- Al6 Co1 Si4 Y2 (R3̄m, #166): PBE magnetic moment 0.00 μB per atom
- CuAu-ordered In₀.₅Ga₀.₅Sb: PET-MAD-S 1.6 (machine-learned potential) volume 31.9 Å³ per atom
- K1 La1 O3 Pd1 (C2/m, #12), -0.8% equibiaxial strain in (010): PBE lattice constant a 13.40 Å, lattice constant b 4.015 Å, lattice constant c 7.565 Å, density 5.629 g/cm³, mean distance to the nearest neighbour 2.205 Å, shortest distance from Pd to its first shell of neighbours 2.023 Å
- anatase-type ZrO2 (I41/amd): SevenNet-0+D3(BJ) (machine-learned potential) lowest optical phonon at the zone centre (negative if imaginary) 130.8 cm⁻¹
- As1 Sb1 Se2 Te1 (R3m, #160): optB88-vdW volume 27.3 Å³ per atom
- N1 Se3 Zn1 (C2/m, #12), at 1.5 GPa: PBE+D3(BJ) theoretical band gap 0.00 eV
- Mg1 O2 Sn1 (Imma, #74), [010] axis strained uniaxially by +1.5%: HSE06@PBE theoretical band gap 2.39 eV
- Bi2 Ca2 O5 (P2₁/c, #14): PBEsol formation energy -2.03 eV per atom
- Ba2 O6 Ru1 Ti1 (P4/mmm, #123), -0.5% equibiaxial strain in (001): PBEsol (remark: doubtful) magnetic moment 0.06 μB per atom
- Cd1 F3 Rb1 (Pm3̄m, #221), fixed RbMnF₃ cell: PBEsol mean distance to the nearest neighbour 2.278 Å, mean distance from the Cd site to its 6 nearest neighbours 2.104 Å
- Cd1 Mn4 S5 (R3̄m, #166): PW91 density of states within about 0.2 eV of the Fermi level 0.441 states/eV per atom, spin polarisation near the Fermi level -13.61 %, largest spin moment on one atom 4.195 μB
- VNiP (F-43m): r²SCAN density of states within about 0.2 eV of the Fermi level 0.649 states/eV per atom, mean Fermi velocity 1.585 10⁵ m/s, spin polarisation near the Fermi level 88.81 %, largest spin moment on one atom 1.835 μB
- Mg1 O3 Ti1 (C2/m, #12), +4.5% equibiaxial strain in (001): r²SCAN energy relative to the unstrained cell 29.66 meV/atom, mean in-plane stress, positive in tension 7.362 GPa
- Ge2 Ni1 Ru1 (P4/mmm, #123), -1.5% equibiaxial strain in (001): PBE lattice constant a 3.007 Å, lattice constant c 5.929 Å, density 9.446 g/cm³, mean distance to the nearest neighbour 2.577 Å, shortest distance from Ge to its first shell of neighbours 2.561 Å, longest distance from Ge to its first shell of neighbours 3.073 Å
- Au1 Ga3 (Amm2, #38), applied [010]–[100] shear of +4.5%: PBEsol theoretical band gap 0.00 eV
- O4 Si1 Zr1 (Cmmm, #65): rigid-ion Morse (force field) lowest optical phonon at the zone centre (negative if imaginary) -265.5 cm⁻¹
- La1 Nb1 O4 (P4̄m2, #115): PBEsol theoretical band gap 1.36 eV; vs experiment: La1 Nb1 O4 (monoclinic fergusonite, C2/c): band gap 4.35 eV (powder, UV-vis diffuse reflectance)
- ordered Mo₀.₇₅W₀.₂₅S₂ (Imm2, #44): r2SCAN+D3(BJ) hole mass (harmonic mean over directions) 0.708 m_e
- hexagonal TaB₂: r²SCAN elastic Debye temperature 650.0 K; vs experiment: Debye temperature 452 K (calorimetric, low temperature, acoustic modes only convention, low-temperature heat capacity)
- Bi2 Pb1 Te4, nanosheet: r²SCAN electron affinity 4.23 eV
- Mo1 N6 Nb2 Ru1 Ta2 (P6̄, #174): LDA volume 11.0 Å³ per atom
- B1 Si2 V1 (R3m, #160): PBEsol density of states within about 0.2 eV of the Fermi level 0.454 states/eV per atom, mean Fermi velocity 4.615 10⁵ m/s
- Ba2 O6 Ru1 Ta1 (Fm3̄m, #225): SevenNet-l3i5 (machine-learned potential) shear modulus (Hill average) 73.86 GPa, Young's modulus (Hill average) 193.2 GPa, Poisson's ratio (Hill average) 0.308, longitudinal speed of sound in a polycrystal 5.832 km/s, transverse speed of sound in a polycrystal 3.072 km/s, elastic Debye temperature 425.8 K
- Ba1 Te2 (I4/mcm, #140), +1% equibiaxial strain in (001): PBEsol electron effective mass 0.34 electron masses
- B6N5Sb (Cm): rev-vdW-DF2 theoretical band gap 0.00 eV
- Al1 In1 O3 (R32, #155), -3.6% equibiaxial strain in (101̄0), other strain components zero: PBEsol theoretical band gap 2.71 eV
- B7 P8 Sc1 (Imm2, #44): LDA (remark: doubtful: it includes the strain energy of another functional's geometry) formation energy 0.25 eV per atom
- Mo3Sb2 (R-3m): MACE-MPA-0 (machine-learned potential) lowest optical phonon at the zone centre (negative if imaginary) 52.20 cm⁻¹
- α′-Ag3In (Pm-3m): rev-vdW-DF2 lowest optical phonon at the zone centre (negative if imaginary) 90.17 cm⁻¹
- K3 Nb1 O8 (I4̄2m, #121): PBE formation energy -1.42 eV per atom
- wurtzite CdS (P6₃mc, #186), [0001] axis strained uniaxially by -2.4%: PET-OMAD-S (machine-learned potential) energy relative to the unstrained cell 2.843 meV/atom, uniaxial stress, positive in tension -1.513 GPa
- C1 Ge1 Pb2 (P3m1, #156): LDA+SOC (remark: doubtful) mean Fermi velocity 3.697 10⁵ m/s